DFT results

Na₂Sr₃(O₂)₄ [P1̄] was studied in HSE06, where its energy of formation equals -1.62 eV/atom. Within r2SCAN, Ag₇Au₁₁In₂ [R3̄m] is found to have an energy of formation of -0.07 eV/atom. Within r2SCAN+rVV10, CuGaTeSe [I2₁2₁2₁] is found to have an energy of formation of -0.42 eV/atom. Experiment gives CuInTe2 (I-42d) a formation enthalpy of -107.1 kJ/mol. Within HSE06+D3, CuInTe2 [I-42d] is found to have an energy of formation of -0.33 eV/atom. Experiment gives MgF2 (P42/mnm) a formation enthalpy of -1124 kJ/mol, or -3.883 eV/atom (quoted CODATA key value). MgF2 [Pbcn] was studied in r2SCAN, where its energy of formation equals -3.83 eV/atom. Within r2SCAN, Sc₄O₅ [I4/m] is found to have an energy of formation of -3.48 eV/atom. KBaScPoO₆ [R3̄m] was studied in r2SCAN, where its energy of formation equals -2.23 eV/atom. Within r2SCAN+rVV10, alpha-NbPd₃ is found to have an energy of formation of -0.45 eV/atom. MgTa₂O₆ [P312] was studied in HSE06, where its energy of formation equals -2.92 eV/atom. Within r2SCAN+rVV10, GaAl₃Sb₄ [Pmn2₁] is found to have an energy of formation of -0.22 eV/atom. Within r2SCAN+rVV10, KTaAs₂ [I4̄m2] (spin-paired calculation) is found to have an energy of formation of -0.32 eV/atom. CaMoS₄ [C2/m] was studied in vdW-DF3-opt2, where its energy of formation equals -0.98 eV/atom.